Computed values

PBE predicts that NbCr₂MoP₄ (Pm, #6) (at 6 gigapascals) has a DOS within ~0.2 eV of E_F of 0.598 states/eV per atom, a near-E_F spin polarization of 8.87 % and a largest local magnetic moment (spin contribution) of 1.974 μ_B.
MACE-MPA-0 (machine-learned potential) predicts that Al2NP (P-4m2) (on the lattice of Ga2NP) has an elastic stiffness constant C44 of 73.43 GPa, a Poisson's ratio (Hill) of 0.264, a longitudinal sound velocity v_l (polycrystalline) of 7.569 km/s, a v_t (polycrystal) of 4.288 km/s and an elastic Debye temperature θ_D of 562.2 K.
PBE predicts that HgRuPBi (R3m) has a DOS within ~0.2 eV of E_F of 0.605 states/eV per atom and an average band velocity magnitude at E_F of 4.791 10⁵ m/s.
PBE predicts that pyrite-type PdSe₂ (biaxial ε_∥ = -1%, (111) plane) has an a-axis lattice constant of 6.253 Å, a density of 7.183 g/cm^3, an average nearest-neighbor distance of 2.492 Å, a smallest first-neighbour distance of selenium of 2.428 Å, a distance from selenium to the furthest atom in its first coordination sphere of 2.635 Å and an ε_zz (z normal to the (111) plane) of 1.164 %. When unstrained PdSe2 (distorted pyrite-type orthorhombic, Pbca) is measured, the density is 6.77 g/cm³.
rev-vdW-DF2 gives marcasite-type RuSb2 (Pnnm) (+1% biaxial strain in the (001) plane) (remark: doubtful: the gap is so narrow that the bands may be crossed or inverted) a calculated band gap of 0.1 eV. Measurements on unstrained RuSb2 (Pnnm) find a band gap of 0.3 eV (powder, 300 K, thermal activation of conductivity).
HSEsol predicts that LaNbO₄ (P-4m2, #115) has a calculated band gap of 2.7 eV. Experiment gives LaNbO4 (monoclinic fergusonite, C2/c) a band gap of 4.35 eV (powder, UV-vis diffuse reflectance).
PBEsol predicts that CuScSe₂ (I-42d, #122) (remark: doubtful: it includes the strain energy of another functional's geometry) has an E_form of -0.9 eV/atom.
PBE gives ordered Sc₀.₇₅In₀.₂₅N (Cmmm, #65) (biaxial ε_∥ = -1.2%, (001) plane) an electron effective mass of 0.30 m₀.